First-principles data

## epsilon-indium monoselenide, (0001)-plane biaxial strain: -2.4%
PET-OMAD-S+D3(BJ) (machine-learned potential) results
energy relative to the unstrained cell: 8.525 meV/atom
mean in-plane stress, positive in tension: -2.172 GPa

## Li2BiNbSe6 (P4/m), pressurized to 2 GPa
DFT-PBEsol results
volume: 24.5 Å³ per atom

## Cs2HgF4 (I4/mmm), +3% biaxial strain in (001), no Poisson relaxation
DFT (LDA) results
energy relative to the unstrained cell: 9.141 meV/atom
mean in-plane stress, positive in tension: 2.140 GPa

## B2NAs (P-6m2)
DFT (LDA) results
formation energy: 0.58 eV per atom

## hexagonal boron nitride, -1.5% [1-100] uniaxial strain
optB88-vdW results
volume: 8.9 Å³ per atom
expt.: unstrained BN (P63/mmc): volume 9.04 Å³/atom (diffraction)

## PbFCl-type lanthanum oxychloride
AM05 results
volume: 19.1 Å³ per atom
expt.: volume 19.46 Å³/atom (diffraction)

## LAO (LaAlO3) (I4/mcm)
DFT-PBEsol results
formation energy: -3.45 eV per atom
expt.: LaAlO3 (perovskite, R-3c): formation enthalpy -1801.6 kJ/mol (298 K)

## silver indium diselenide (AgInSe2) (P4/nmm), +3% biaxial strain in (001), no Poisson relaxation
RPBE results
density of states within about 0.2 eV of the Fermi level: 0.320 states/eV per atom